{"compound": "ordered AgAl₀.₅Ga₀.₅Te₂", "space_group": "I4̄", "system": "neutral point defect V_Ag (site 2 of 2), 32-atom simulation cell", "method": "r²SCAN", "average displacement of first-nearest-neighbor atoms away from the defect site [Å]": -0.187, "max. displacement of host atoms [Å]": 0.203}
{"compound": "Li₂PNbS₆", "space_group": "R3", "method": "GGA-PBE", "calculated bandgap [eV]": 0.9}
{"compound": "Ga₅N₂SbAs₂", "space_group": "P1", "method": "MACE-MPA-0 (machine-learned potential)", "compression modulus [GPa]": 60}
{"compound": "hexagonal close-packed Y", "method": "GGA-PBEsol", "volume per atom [Å³/atom]": 31, "experiment": "volume 33.79 Å³/atom (diffraction)"}
{"compound": "K₂CdSiSe₄", "space_group": "I4̄", "system": "point defect Bi_Cd, 1-in-4 replacement", "method": "GGA-PBE", "total spin magnetic moment of the cell [μ_B]": 1, "maximum atom-resolved spin moment [μ_B]": 0.279}
{"compound": "ordered Al₀.₆Ga₀.₄As₀.₂Sb₀.₈", "space_group": "Cm", "method": "LAK", "E_f [eV per atom]": -0.3}
{"compound": "ordered W₀.₅Mo₀.₅(1 0 0)", "space_group": "Cmmm", "system": "6.3 Å thick layer", "method": "rev-vdW-DF2", "electron work function [eV]": 4.2}
{"compound": "ordered SrSe₀.₂₅S₀.₇₅", "space_group": "Pm3̄m", "method": "SevenNet-l3i5+D3(BJ) (machine-learned potential)", "volume per atom [Å³/atom]": 28}
{"compound": "AgPS3", "space_group": "C2/m", "method": "GGA-PBEsol", "remark": "doubtful", "hole eff. mass (directional harmonic avg.) [m_e]": 1.111}
{"compound": "ordered Ta₀.₅Nb₀.₅C", "space_group": "P6̄m2", "method": "GGA-PBEsol", "electronic density of states near the Fermi level (within about 0.2 eV) [states/eV per atom]": 0.840, "average v_F [10⁵ m/s]": 3.304}
{"compound": "antifluorite Li₂S(1 1 0)", "system": "8.1 Å thick layer", "method": "WC", "remark": "doubtful: it includes the strain energy of another functional's geometry", "surface energy [J/m^2]": 0.6}
{"compound": "Hf₂ZrTa₃N₆", "space_group": "P3m1", "system": "point defect P_N (site 6 of 6), 1-in-24 replacement", "method": "GGA-PBEsol", "substitution energy [eV]": 3.7}
{"compound": "ZrNbN₂", "space_group": "P3̄m1", "system": "neutral point defect V_N (next to 6 Zr), 32-atom supercell, referenced to the pure elements", "method": "GGA-PBE", "formation energy [eV]": 3.4}
{"compound": "ordered AlP₀.₆As₀.₄", "space_group": "R3m", "system": "point defect Ti_Al (site 1 of 5), 1-in-15 replacement", "method": "GGA-PBEsol", "total spin magnetic moment of the cell [μ_B]": 1, "maximum atom-resolved spin moment [μ_B]": 0.690}
{"compound": "zinc-blende GaP", "space_group": "F-43m", "system": "(110) surface, 5.8 Å film", "method": "LDA", "remark": "doubtful: it includes the strain energy of another functional's geometry", "surface energy [J/m^2]": 1.0, "experiment": "surface energy 0.94 J/m² ((110) face, fracture energy, fracture experiments)"}
{"compound": "CaSi", "system": "slab model of the (001) surface, thickness ~10 Å, Ba replacing the outermost Ca atoms", "method": "GGA-PBEsol", "remark": "doubtful", "electronic density of states near the Fermi level (within about 0.2 eV) [states/eV per atom]": 0.341}